V6GaAs (P4/mmm); r2SCAN+rVV10; largest atomic moment: 1.41 μB; magnetisation: 0.00 T; size of the spin polarisation at Fermi level: 0.00 %
WBO4 (I4_1/amd, #141); r2SCAN+U; largest atomic moment: 0.49 μB; magnetisation: 0.00 T; lead of parallel spins over the best other order: -43 meV per magnetic atom
mullite-type Bi2Fe4O9; r2SCAN+U; largest atomic moment: 3.95 μB; magnetisation: 0.00 T; lead of parallel spins over the best other order: -191 meV per magnetic atom [lab value: ordered moment 3.73 μB (single crystal, for Fe, 15 K, single-crystal neutron diffraction)]
CdVO3 (Pnma, #62); r2SCAN+U; largest atomic moment: 0.73 μB; magnetisation: 0.17 T; lead of parallel spins over the best other order: 1 meV per magnetic atom [lab value: net moment 0.2 μB/atom (roughly, at 2 K, by SQUID magnetometry, on a polycrystal)]
BaN2 (Pbcn, #60); r2SCAN; largest atomic moment: 0.24 μB; magnetisation: 0.00 T; size of the spin polarisation at Fermi level: 0.00 %; lead of parallel spins over the best other order: -26 meV per magnetic atom
CaNiCo2O6 (Pnma, #62); r2SCAN+rVV10; largest atomic moment: 0.86 μB; magnetisation: 0.00 T; lead of parallel spins over the best other order: -6 meV per magnetic atom
Ti2WO6 (Cm, #8); r2SCAN+U; largest atomic moment: 0.87 μB; magnetisation: 0.00 T
ZrTi2O3 (P-62m); r2SCAN+U; largest atomic moment: 0.72 μB; magnetisation: 0.00 T; size of the spin polarisation at Fermi level: 0.00 %; lead of parallel spins over the best other order: -68 meV per magnetic atom
TiNb (Cmmm); r2SCAN (remark: the magnetic order is undecided); largest atomic moment: 0.49 μB; magnetisation: 0.00 T; size of the spin polarisation at Fermi level: 0.00 %
La2Cu2O5 (Pnma, #62); r2SCAN+U; largest atomic moment: 0.64 μB; magnetisation: 0.00 T; lead of parallel spins over the best other order: -127 meV per magnetic atom
CuPdO2 (P4_2/mmc, #131); r2SCAN+U; largest atomic moment: 0.62 μB; magnetisation: 0.00 T; lead of parallel spins over the best other order: -52.2 meV per magnetic atom
FeRh15O24 (P1, #1); r2SCAN+U; largest atomic moment: 3.88 μB; magnetisation: 0.00 T; lead of parallel spins over the best other order: -3 meV per magnetic atom